{"compound": "RuNiF6", "system": "two-dimensional crystal", "method": "DFT-PBE", "remark": "not the ground state", "net spin moment [μB per atom]": 0.5}
{"compound": "SnGe2SiO8", "space_group": "Cmm2", "method": "vdW-DF-cx", "remark": "doubtful: it includes the strain energy of another functional's geometry", "ΔHf [eV atom⁻¹]": -1.9}
{"compound": "Tl3NbSe4", "space_group": "I-43m", "system": "(110) biaxial strain, ε = -1%", "method": "SevenNet-0 (machine-learned potential)", "strain energy [meV per atom]": 0.103, "⟨σ∥⟩ (tension positive) [GPa]": -0.064}
{"compound": "KNaTa2O6", "space_group": "P4/mmm", "system": "(110) biaxial strain, ε = -2.4%", "method": "SevenNet-0 (machine-learned potential)", "strain energy [meV per atom]": 17.41, "⟨σ∥⟩ (tension positive) [GPa]": -9.364}
{"compound": "Co3Pd4Ni3", "space_group": "Cm", "method": "PET-OMat-S (machine-learned potential)", "compression modulus [GPa]": 174}
{"compound": "NbS2I2", "system": "two-dimensional crystal", "method": "HSE06@PBE", "electron affinity χ [eV]": 3.5}
{"compound": "wurtzite CdTe", "system": "from an initial WZ structure", "method": "DFT (LDA)", "compression modulus [GPa]": 46, "experiment": "CdTe (zincblende, F-43m): bulk modulus = 42 GPa (powder, high-pressure XRD)"}
{"compound": "ordered Mg0.5Zn0.5", "space_group": "P63/mmc", "system": "+2.4% axial strain in the [0001] direction", "method": "DFT-PBE", "lattice parameter a [Å]": 5.271, "c [Å]": 9.199, "ρ [g cm⁻³]": 4.038, "nearest-neighbor distance averaged over all atoms [Å]": 2.783, "minimum first-shell distance around Zn [Å]": 2.568, "longest center-to-vertex distance in the Zn coordination polyhedron [Å]": 2.779}
{"compound": "PbCdS2", "space_group": "P3m1", "method": "mBJ", "theoretical energy gap [eV]": 2.2}
{"compound": "Ge2N2O", "space_group": "Imm2", "method": "DFT-PBE", "electron effective mass [m₀]": 0.33}
{"compound": "tetragonal LiInO2", "system": "(001) biaxial strain, ε = +3%", "method": "DFT-PBEsol", "static dielectric constant κ": 28}
{"compound": "Ho2Cr15Ga2B3", "space_group": "R-3m", "method": "DFT-PBE", "remark": "4f levels left out", "theoretical lowest unoccupied minus highest occupied band energy on the Brillouin-zone sampling grid (can exceed the band gap, 0 if smaller than 0.1 eV) [eV]": 0.00}
{"compound": "rock salt AgF", "system": "+2.25% equibiaxial strain in (001), other strain components zero", "method": "PET-MAD-S 1.6 (machine-learned potential)", "strain energy [meV per atom]": 7.098, "⟨σ∥⟩ (tension positive) [GPa]": 3.142}
{"compound": "Ag2Cu2Al", "space_group": "Immm", "system": "(100) biaxial strain, ε = +2.4%", "method": "DFT-PBE", "cell volume per atom [A^3/atom]": 15}
{"compound": "La2GeBr2", "system": "two-dimensional crystal, strained +1.6% along both in-plane axes", "method": "LDA (VWN)", "theoretical energy gap [eV]": 0.5}
{"compound": "YFe4Al8", "space_group": "I4/mmm", "system": "(001) biaxial strain, ε = -0.8%", "method": "DFT-PBEsol", "N(E) within ~0.4 eV of EF [states/eV per atom]": 0.574, "spin polarization around the Fermi energy [%]": -25.28, "max. atomic spin moment ms [μB]": 1.327, "strain energy [meV per atom]": 1.888, "⟨σ∥⟩ (tension positive) [GPa]": -2.578}
{"compound": "Li2TaNbO6", "space_group": "R3", "system": "(0001) biaxial strain, ε = +1%", "method": "DFT-PBE", "strain perpendicular to the (0001) plane [%]": -0.559}
{"compound": "Mg2GePBr3", "space_group": "P4/mmm", "method": "DFT-PBEsol", "cell volume per atom [A^3/atom]": 23}
{"compound": "Hf2Ge", "space_group": "I4/mcm", "method": "DFT-PBE", "cell volume per atom [A^3/atom]": 20}
{"compound": "Pb2TiSnO6", "space_group": "Pmm2", "method": "SevenNet-l3i5 (machine-learned potential)", "cell volume per atom [A^3/atom]": 14}
{"compound": "PdCo", "space_group": "R-3m", "system": "(0001) biaxial strain, ε = -0.75%", "method": "AM05", "remark": "not the ground state", "net spin moment [μB per atom]": 0.0, "experiment": "unstrained PdCo (phase not stated): saturation moment per atom = 1.16 μB"}
{"compound": "CuAu-I ordered In0.5Ga0.5As", "method": "DFT-PBE", "ρ [g cm⁻³]": 5.209, "nearest-neighbor distance averaged over all atoms [Å]": 2.555, "lattice parameter a [Å]": 4.215, "c [Å]": 5.999, "As-site bond length averaged over the 4 nearest neighbours [Å]": 2.589}
{"compound": "WMoN2", "space_group": "Pmm2", "system": "+0.5% biaxial strain in the (010) plane", "method": "DFT (LDA)", "N(E) within ~0.2 eV of EF [states/eV per atom]": 0.503, "mean carrier speed at the Fermi energy [10⁵ m/s]": 5.693, "strain energy [meV per atom]": 0.819, "⟨σ∥⟩ (tension positive) [GPa]": 3.373}
{"compound": "SnSi3", "space_group": "P-4m2", "method": "DFT-PBEsol", "remark": "doubtful: the gap is so narrow that the bands may be crossed or inverted", "theoretical energy gap [eV]": 0.1}
{"compound": "MoMn6Co", "space_group": "P-6m2", "method": "DFT-PBEsol", "N(E) within ~0.2 eV of EF [states/eV per atom]": 1.346}
{"compound": "MoAl2", "space_group": "P4/mmm", "system": "(001) biaxial strain, ε = -0.75%", "method": "DFT-PBE", "cell volume per atom [A^3/atom]": 19}
{"compound": "MnBi2S4", "system": "two-dimensional crystal, strained +0.5% along both in-plane axes", "method": "AM05", "electron affinity χ [eV]": 4.5}
{"compound": "ordered AlAs0.5Sb0.5", "space_group": "R3m", "method": "GW (G0W0 from PBE)", "theoretical direct gap Eg,dir [eV]": 1.379}
{"compound": "VPtSSe3", "space_group": "P3m1", "system": "(0001) biaxial strain, ε = -1.6%", "method": "DFT (LDA)", "theoretical energy gap [eV]": 0.0}
{"compound": "ordered Hf0.25Ti0.75O2", "space_group": "C222", "system": "P = 8 GPa", "method": "PET-MAD-S 1.6 (machine-learned potential)", "cell volume per atom [A^3/atom]": 12}
{"compound": "Na2MgSn", "space_group": "P63/mmc", "system": "+2% [0001] uniaxial strain, lateral dimensions fixed", "method": "WC", "strain energy [meV per atom]": 1.326, "uniaxial stress (tension positive) [GPa]": 0.705}
{"compound": "InGaAsSb", "space_group": "Pmm2", "system": "(010) biaxial strain, ε = +1.5%", "method": "DFT-PBEsol", "cell volume per atom [A^3/atom]": 29}